Computed values

crystal, symmetry, system, functional, remark, result, expt.
MgZrTiO5, Cmc21, "Sb substituting for Ti, 1 in 6", HSE06, -, calculated widest gap near the Fermi level 3.220 eV; calculated gap between filled and empty levels 1.171 eV; net spin moment of the cell 1 μB; largest spin moment on one atom 0.179 μB, -
Mg2C, Fm-3m, -, HSE06, -, calculated widest gap near the Fermi level 1.370 eV; calculated gap between filled and empty levels 1.370 eV, -
KVS2O8, "R-3, no. 148", "O-site F (F_{O}) (4-fold site), 1 in every 32 substituted", HSE06, doubtful, calculated widest gap near the Fermi level 2.229 eV, -
SrZrGeO5, "C2/c, no. 15", "neutral Li interstitial defect (Li_{i}), 32-atom supercell", PBEsol, -, calculated widest gap near the Fermi level 3.563 eV; calculated gap between filled and empty levels 0.000 eV, -
YCuSTe, "R-3m, no. 166", "Cu-site Ag (AgCu), doped with 25% silver", PBEsol0, -, calculated widest gap near the Fermi level 2.678 eV; calculated gap between filled and empty levels 2.678 eV, -
CsCd4P3, "P4/mmm, no. 123", "neutral P vacancy (VP) (4-fold site), 32-atom supercell", PBEsol, doubtful, calculated widest gap near the Fermi level 0.267 eV, -
Rb3NbSe3Te, R3m, "neutral Nb-on-Te antisite, 32-atom cell", GW (G0W0 from r2SCAN), -, calculated widest gap near the Fermi level 1.766 eV; calculated gap between filled and empty levels 1.766 eV, -
α-cadmium diphosphide, -, "P-site Pb (PbP) (site 2 of 2), 1 in every 16 substituted", HSE06, -, calculated widest gap near the Fermi level 0.929 eV; calculated gap between filled and empty levels 0.000 eV, undoped CdP2 (phase not stated): band gap = 2.02 eV
Al5As3Se3, Pm, "neutral As interstitial, 33-atom cell", mTASK, -, calculated widest gap near the Fermi level 1.093 eV; calculated gap between filled and empty levels 0.620 eV, -
Mg2Y3CrS8, "R-3m, no. 166", -, HSE06, -, calculated widest gap near the Fermi level 2.043 eV; calculated gap between filled and empty levels 2.043 eV; largest spin moment on one atom 3.060 μB, -
HgZn7S8, "Cm, no. 8", "neutral S vacancy (VS) (site 3 of 8), 32-atom supercell", HSE06, -, calculated widest gap near the Fermi level 2.340 eV; calculated gap between filled and empty levels 2.340 eV, -
M'-LuTaO4, P2/c, "Te substituting for Lu, 1 in 4", HSE06, -, calculated widest gap near the Fermi level 3.528 eV; calculated gap between filled and empty levels 0.316 eV; net spin moment of the cell 1 μB; largest spin moment on one atom 0.522 μB, -
Al5B2P2As5, "R3m, no. 160", "Al-site Si (SiAl) (site 2 of 5), 1 in every 15 substituted", r²SCAN, -, calculated widest gap near the Fermi level 0.774 eV; calculated gap between filled and empty levels 0.000 eV, -
CaCu2SiS4, "I-42m, no. 121", "neutral Si vacancy (VSi), 32-atom supercell", HSE06, -, calculated widest gap near the Fermi level 1.939 eV; calculated gap between filled and empty levels 0.180 eV; net spin moment of the cell 4 μB; largest spin moment on one atom 0.272 μB, -
CdZn3Se2Te2, "R3m, no. 160", "neutral Se vacancy (VSe) (next to 4 Zn), 32-atom supercell", WC, -, calculated widest gap near the Fermi level 0.786 eV; calculated gap between filled and empty levels 0.786 eV, -
CsAlF4 (cesium tetrafluoroaluminate), "P-62m, no. 189", "Al-site Hg (HgAl), 1 in every 6 substituted", r2SCANh, -, calculated widest gap near the Fermi level 4.787 eV; calculated gap between filled and empty levels 1.628 eV; net spin moment of the cell 1 μB; largest spin moment on one atom 0.346 μB, -
stannite Cu2ZnSiTe4, -, -, HSE06, -, calculated widest gap near the Fermi level 1.134 eV; calculated gap between filled and empty levels 1.134 eV, "band gap = 1.47 eV (stannite, 300 K, direct)"
Ba2CuSi2O7, C2/c, -, DD-RSH-CAM, doubtful, calculated widest gap near the Fermi level 7.191 eV, -
Cd3Zn3STe5, "P1, no. 1", "neutral Te vacancy (VTe) (site 5 of 5), 24-atom supercell", r²SCAN, -, calculated widest gap near the Fermi level 1.172 eV; calculated gap between filled and empty levels 1.172 eV, -
triclinic La2W2O9, -, -, DD-r2SCANH, -, calculated widest gap near the Fermi level 5.455 eV; calculated gap between filled and empty levels 5.455 eV, -
FrK2As, "Fm-3m, no. 225", "As-site Si (SiAs), 1 in every 8 substituted", HSE06, doubtful, calculated widest gap near the Fermi level 0.502 eV; calculated gap between filled and empty levels 0.502 eV, -
CsAg3F6, "P1, no. 1", "Ag-site Hg (HgAg) (site 1 of 3), 1 in every 9 substituted", HSE06, doubtful, calculated widest gap near the Fermi level 2.075 eV, -
LaHBr2, "P63/mmc, no. 194", -, TPSSh, -, calculated widest gap near the Fermi level 4.719 eV; calculated gap between filled and empty levels 4.719 eV, -
Ag3PSe4, "Pmn21, no. 31", "Ag-site Fe (FeAg) (site 2 of 2), 1 in every 12 substituted", HSE06, doubtful, calculated widest gap near the Fermi level 0.509 eV, -
PbB2ZrO6, "R-3, no. 148", -, r²SCAN, -, calculated widest gap near the Fermi level 4.505 eV; calculated gap between filled and empty levels 4.505 eV, -
kononovite (NaMgSO4F), -, "neutral antisite Mg on the S sublattice (MgS), 32-atom supercell", HSE06, -, calculated widest gap near the Fermi level 3.224 eV; calculated gap between filled and empty levels 1.882 eV; net spin moment of the cell 2 μB; largest spin moment on one atom 0.704 μB, -
Ga4Al4P7As, "Cm, no. 8", "P-site Si (SiP) (site 6 of 7), 1 in every 21 substituted", WC, -, calculated widest gap near the Fermi level 1.175 eV; calculated gap between filled and empty levels 0.000 eV, -
H8CdC4N6S4, P-1, -, SCAN+rVV10, -, calculated widest gap near the Fermi level 3.862 eV; calculated gap between filled and empty levels 3.862 eV, -
In5AlSb6, "P-4m2, no. 115", -, r²SCAN, -, calculated widest gap near the Fermi level 0.309 eV; calculated gap between filled and empty levels 0.309 eV, -
α-PbO2-type titanium dioxide, -, "Ti-site Mn (MnTi), 1 in every 8 substituted", HSE06, -, calculated widest gap near the Fermi level 2.993 eV; calculated gap between filled and empty levels 2.993 eV; net spin moment of the cell 3 μB; largest spin moment on one atom 2.752 μB, "TiO2 (Pbcn): optical gap = 3.18 eV (nanostructure, roughly, taken as an indirect gap, at an unstated temperature, by EELS and diffuse reflectance, on a nanocrystalline powder)"
Ag2SiTe3, "Cm, no. 8", "Ag-site Pb (PbAg), 1 in every 12 substituted", r²SCAN, -, calculated widest gap near the Fermi level 0.370 eV; calculated gap between filled and empty levels 0.000 eV, -
CdZnO2, "I-42d, no. 122", "neutral O self-interstitial (O_{i}), 32-atom supercell", HSE06, -, calculated widest gap near the Fermi level 1.641 eV; calculated gap between filled and empty levels 1.641 eV, -